PBE0 predicts that SnSiO4 in Pnc2 (+1.12% shear strain between [001] and [010]) has a calculated E_gap of 4.54 eV.

BLYP gives NbCu in #187 a near-Fermi-level density of states (DOS, window half-width ≈ 0.2 eV) of 0.884 states/eV per atom and a Fermi velocity averaged over the Fermi surface of 4.871 10⁵ m/s.

PBE+D3(BJ) predicts that HfO2 in P-3m1 (+5.4% shear strain between [11-20] and [0001]) has an ε(0) of 18.2. In experiments on unstrained HfO2 (phase not stated), the static permittivity is 21 (approximate value).

RPBE gives CaF2 in #225 a V/N of 14.7 Å³/atom. In the lab, it shows a volume of 13.58 Å³/atom (diffraction).

PET-OMAD-S (machine-learned potential) gives ScInAlN3 in Cm (-2.4% biaxial strain in the (001) plane) a V/N of 12.9 Å³/atom.

MACE-MPA-0 (machine-learned potential) predicts that LaFe3Si2 in #191 (+1.2% (0001) biaxial strain) has a strain energy of 2.885 meV/atom and an average in-plane stress (tensile positive) of 2.428 GPa.

PBEsol gives Be2Zn3S3Se2 in R3m a lowest ω_opt(Γ) (< 0 if imaginary) of 47.95 cm^-1.

PET-OMat-S (machine-learned potential) gives CuCoNi in I4mm a lowest ω_opt(Γ) (< 0 if imaginary) of 158.1 cm^-1.

PBE gives cubic ZrO2 in Fm-3m (at 2 GPa) a V/N of 11.1 Å³/atom. In the lab, ZrO2 (Fm-3m) at ambient pressure shows a volume of 11.34 Å³/atom (diffraction).

SevenNet-l3i5 (machine-learned potential) predicts that In4PAs2Sb in #160 (+3% (0001) biaxial strain) has a V/N of 31.7 Å³/atom.

B3LYP gives KAg2PS4 in #121 (+2% (100) biaxial strain) a calculated E_g (direct) of 3.265 eV.

PET-OMat-S (machine-learned potential) predicts that Al4PAs2Sb in #25 (in the unit cell of Ga4PAs2Sb) (remark: without LO-TO splitting) has a maximum zone-center phonon frequency (no LO-TO splitting) of 402 cm^-1.

PBE gives wurtzite SiC (-0.5% (0001) biaxial strain) (remark: without LO-TO splitting) a maximum zone-center phonon frequency (no LO-TO splitting) of 820 cm^-1. In experiments on unstrained SiC (3-layer polytype, F-43m), the highest zone-centre phonon is 795 cm⁻¹ (Raman).

PBE predicts that LaNi9Ge4 in I4/mcm has a lattice parameter a of 7.988 angstrom and a c-axis length of 11.77 angstrom.

PBEsol gives VCo2 in #164 a lattice parameter a of 2.504 angstrom, a c-axis length of 6.105 angstrom, a density of 8.458 g cm⁻³ and a mean distance to the closest neighbouring atom of 2.472 angstrom.

r²SCAN predicts that AlBSb2 in #160 has a near-Fermi-level density of states (DOS, window half-width ≈ 0.2 eV) of 0.020 states/eV per atom.

LDA predicts that VFe3N in #123 (-1.5% (110) biaxial strain) has a net magnetization of 0.53 Bohr magnetons per atom.

PET-OMAD-S (machine-learned potential) gives Ga2PSb in #115 (+3% (001) biaxial strain) a lowest ω_opt(Γ) (< 0 if imaginary) of 73.80 cm^-1.

PBEsol gives CoPtCu6 in #187 a density of 11.15 g cm⁻³, a mean distance to the closest neighbouring atom of 2.527 angstrom, a lattice parameter a of 5.125 angstrom, a c-axis length of 4.161 angstrom and a ⟨d⟩ from the Co site to its 12 NNs of 2.553 angstrom.

TPSS gives vacancy-ordered double perovskite Rb2TeCl6 in Fm-3m a calculated E_gap of 2.86 eV. Experimentally, it has an optical gap of 2.38 eV (300 K, diffuse reflectance).

PBEsol predicts that Pd3Au3Sn2 in P-6m2 (on the lattice of Ni3Au3Sn2) has a mean distance to the closest neighbouring atom of 2.706 angstrom and a ⟨d⟩ from the Pd site to its 12 NNs of 2.817 angstrom.

PET-OMat-S (machine-learned potential) gives FeMn2 in P-3m1 a V/N of 11.1 Å³/atom.

PBEsol+D3(BJ) gives zinc-blende CuI a birefringence Δn (n_e − n_o) of 0.000.

PET-OMat-S (machine-learned potential) predicts that Cd2SnSiO6 in #146 (-3.6% (10-10) biaxial strain, out-of-plane dimension fixed) has a strain energy of 33.84 meV/atom and an average in-plane stress (tensile positive) of -13.47 GPa.

PBEsol gives AlBN2 in #31 a V/N of 8.0 Å³/atom.

PBEsol gives AgHF2 in #166 a bulk modulus B of 46 GPa.

PET-OMat-S (machine-learned potential) predicts that Hg2Zn5S6Te in #160 has a V/N of 23.3 Å³/atom.

r2SCAN+rVV10 gives YAlO3 in #12 (remark: doubtful: it includes the strain energy of another functional's geometry) an E_f of -3.50 eV/atom. Experimentally, YAlO3 (perovskite, Pnma) has a formation enthalpy of -3.7589 eV/atom (298 K).

PET-OMAD-S (machine-learned potential) gives Ni4SiGe3 in #6 (-2.4% (100) biaxial strain) a strain energy of 7.282 meV/atom and an average in-plane stress (tensile positive) of -3.940 GPa.

HSE06@PBE gives LuYAl2O6 in R32 (+2% biaxial strain in the (0001) plane) a calculated E_g (direct) of 6.676 eV.

GFN1-xTB (tight binding) gives Ti3CN2 in #71 a bulk modulus B of 247 GPa.

PBE predicts that CuP2 in P21/c (+0.5% biaxial strain in the (010) plane) has a longest Cu bond length in the first coordination shell of 2.491 angstrom.